{"compound": "VZr4S6Se4", "space_group": "P3m1", "method": "rVV10", "atomic volume [Å³ per atom]": 23}
{"compound": "C6H10Br2HgN2S4", "space_group": "P-1", "system": "at 1.5 GPa", "experiment": "C6H10Br2HgN2S4 (P-1) at ambient pressure: volume = 14.02 Å³/atom (293 K, diffraction)", "method": "r²SCAN+D3(BJ)", "atomic volume [Å³ per atom]": 13}
{"compound": "CaTiIrAl", "space_group": "P-42m", "method": "GGA-PBEsol", "remark": "doubtful", "mean density of states in a window of roughly ±0.4 eV centred on EF [states/eV per atom]": 0.436}
{"compound": "Sc4Ag4Te7Se", "space_group": "R3m", "system": "on the lattice of Sc4In4Te7Se", "method": "GGA-PBEsol", "mean NN distance [Å]": 2.774, "⟨dNN⟩ (Ag site, 6-fold coordination) [Å]": 3.067}